Calculated properties

Task: estimate the RPBE result for cubic CaSO4 (space group F-43m) (+2% uniaxial strain along [111]).
Answer: strain-induced change in total energy 0.923 meV atom⁻¹ and uniaxial stress σ (positive in tension) 0.549 GPa

Q: What does r²SCAN+rVV10 give for tetragonal ZrSiTe (space group P4/nmm) (remark: doubtful: it includes the strain energy of another functional's geometry)?
A: The ΔEf is -0.91 eV/atom.

Task: estimate the vdW-DF-cx result for monoclinic Ta2SnMnO8 (space group C2/m) (spins ferromagnetic).
Answer: computed bandgap energy 0.69 eV

Task: estimate the PBEsol result for rhombohedral In2B5P7 (space group R3m).
Answer: computed bandgap energy 0.00 eV

Q: What does MACE-MPA-0 (machine-learned potential) give for rhombohedral BiK2SbO6 (space group R3) (-3% biaxial strain in the (10-10) plane)?
A: The average volume per atom is 16.2 Å3/atom.

Task: estimate the PBEsol result for trigonal Ga3PAs2 (space group P3m1).
Answer: average volume per atom 21.8 Å3/atom

Task: estimate the r2SCAN result for tetragonal ZrCs2F4Cl2 (space group P4/mmm).
Answer: average volume per atom 25.5 Å3/atom

Task: estimate the Tersoff (force field) result for monoclinic GeSi5 (space group C2/m) (-3% uniaxial strain along [010]).
Answer: average volume per atom 20.1 Å3/atom

Experimentally, MgZnO2 (alloy, P63mc) has a band gap of 4.5 eV (film).
Q: What does HSE06@PBE give for MgZnO2 (space group Pmn21) (+3% uniaxial strain along [010])?
A: The computed direct gap Eg,dir is 3.415 eV.

Measurements on KNbO3 (Amm2) find a density of 4.64 g/cm³ (298 K).
Task: estimate the PBEsol result for KNbO3 (space group R-3).
Answer: ρ_calc 3.979 g/cm^3, mean nearest-neighbor separation 2.056 Å, a-axis lattice constant 5.438 Å, unit-cell edge length c 17.60 Å and K-site bond length averaged over the 6 nearest neighbours 2.709 Å

Q: What does WC give for rock-salt CaS (space group Fm-3m) (-1.5% biaxial strain in the (001) plane) (remark: doubtful)?
A: The me* is 0.41 mₑ.

Q: What does LDA give for rhombohedral SnPbSeTe (space group R3m) (-1.2% biaxial strain in the (0001) plane)?
A: The strain-induced change in total energy is 1.993 meV atom⁻¹ and the half-trace of the in-plane stress tensor (compression negative) is -0.978 GPa.